First-principles data

Calculations on trigonal ordered Sn₀.₂₅Si₀.₆₂₅Ge₀.₁₂₅ in P3m1 with PBE yield an atomic volume of 24.5 Å3/atom.
Calculations on tetragonal ordered Ge₀.₅Si₀.₅S₂ in I4̄ with r2SCAN yield an atomic volume of 23.2 Å3/atom.
With r2SCAN, we obtain for monoclinic Zr₆CN₅ in C2/m an atomic volume of 12.2 Å3/atom.
With PET-OMat-S (machine-learned potential), we obtain for Zn2SiGeP4 in I-4 an atomic volume of 19.9 Å3/atom.
Calculations on cubic ordered Hf₀.₂₅Zr₀.₇₅C in Pm3̄m with SevenNet-l3i5 (machine-learned potential) yield an atomic volume of 13.0 Å3/atom.
With PBEsol, we obtain for tetragonal gallium monotelluride in I4/mcm an atomic volume of 26.3 Å3/atom. As measured, GaTe (C2/m) has a volume of 29.94 Å³/atom (diffraction).
Calculations on K2HCl in R-3m with PBE yield an atomic volume of 27.7 Å3/atom.
Calculations on monoclinic ScAl₅N₆ in C2/m with SevenNet-0+D3(BJ) (machine-learned potential) yield an atomic volume of 8.7 Å3/atom.
Calculations on orthorhombic TiNbO₄ in F222 with MACE-MPA-0 (machine-learned potential) yield an atomic volume of 12.5 Å3/atom.
With SevenNet-l3i5 (machine-learned potential), we obtain for monoclinic PdPt₃Ge₄ in Pm an atomic volume of 16.9 Å3/atom.
With PET-OMAD-S (machine-learned potential), we obtain for GaAl4P3As2 in R3m an atomic volume of 21.4 Å3/atom.
Calculations on cubic ordered In₀.₂₅Ga₀.₇₅Sb in P4̄3m with PET-OMAD-S (machine-learned potential) yield an atomic volume of 30.0 Å3/atom.
Calculations on rhombohedral bismuth scandium oxide in R3c with SevenNet-0 (machine-learned potential) yield an atomic volume of 14.1 Å3/atom. Measurements on BiScO3 (C2) find a volume of 13.73 Å³/atom (diffraction).
Calculations on tetragonal SrAgNiAs₂ in I4̄m2 with PBEsol yield an atomic volume of 19.1 Å3/atom.
Calculations on trigonal TeSe₃ in P3₁21 with PBE+D3(BJ) yield an atomic volume of 26.5 Å3/atom.
With PBE, we obtain for YInO3 in R3c an atomic volume of 14.0 Å3/atom. Measurements on YInO3 (P63cm) find a volume of 13.86 Å³/atom (diffraction).